Computed values

r2SCAN run on antifluorite potassium sulfide finished: lattice parameter a = 7.415 Å [experiment: a = 7.391 Å (antifluorite)]
r2SCAN+rVV10 run on rock-salt thulium monotelluride, 4f electrons in the valence finished: local spin moment on Tm = 1.26 Bohr magnetons
an optimally tuned hybrid with spin-orbit coupling run on Tl3TaS4 in I-43m, on the r2SCAN+rVV10 structure finished: calculated E_gap = 2.93 eV [experiment: band gap = 2.6 eV]
SCAN run on KAsSe2 in Cc finished: cell volume per atom = 31.4 A^3/atom [experiment: KAsSe2 (P1): volume = 30.79 Å³/atom (diffraction)]